| Formula | Symmetry | Case | Theory | Remark | Calculated band-gap energy [eV] | experiment |
|---|---|---|---|---|---|---|
| Hf<sub>2</sub>TiZrO<sub>8</sub> | P-42m | - | GW (G₀W₀@PBE) | - | 5.38 | - |
| CoCu<sub>4</sub>(1 0 0) surface | C2/m | 10.9 Å thick layer | DFT (PBEsol) | - | 0.00 | - |
| c-BP(1 1 0) surface | - | 6.4 Å thick layer | hybrid DFT (HSE06) | - | 1.42 | bulk BP (F-43m): band gap = 2.0 eV (300 K) |
| Janus SnSSe | P3m1 | - | HSE06@PBE | - | 1.40 | SnSSe (alloy, P-3m1): band gap = 1.59 eV (nanostructure, diffuse reflectance) |
| scacchite (MnCl<sub>2</sub>) | - | two-dimensional (2D) nanosheet, 2 monolayers | DFT (LDA) | not the ground state | 1.21 | - |
| GePtS2Se2 | P2/m | sheet, 1 layer | rVV10 | - | 1.11 | - |
| PbSiGe<sub>2</sub>(11-20) surface | R3m | 8.5 Å thick layer | DFT (LDA) | - | 0.00 | - |
| TiSnS<sub>4</sub> | P2/m | two-dimensional (2D) nanosheet, 2 monolayers | DFT (PBEsol) | - | 0.00 | - |
| Cd<sub>4</sub>HgTe<sub>5</sub>(1 0 0) surface | I-4 | 20.5 Å thick layer | PBE0@PBE | - | 1.97 | bulk Cd4HgTe5 (alloy, F-43m): band gap = 1.05 eV (300 K, optical transmission) |
| InAlO<sub>3</sub> | R3c | - | PBE+D3 | - | 2.25 | - |
| YAlO3 | R-3c | (11-20) surface, 10.6 Å film | WC | - | 4.01 | - |
| HgCdSe<sub>2</sub>(11-20) surface | P3m1 | 8.8 Å thick layer | PBE+D4 | - | 1.16 | - |